First-principles data

With PBEsol + SOC, we obtain for C15 HfW2 (Fd-3m) a resistivity at 300 K of 11.0 μΩ cm.
Calculations on hexagonal NbAs (P-6m2) with r²SCAN yield a resistivity at 300 K of 26.0 μΩ cm. As measured, NbAs (I41md) has a resistivity of 35 μΩ cm (single crystal, 300 K, electrical transport).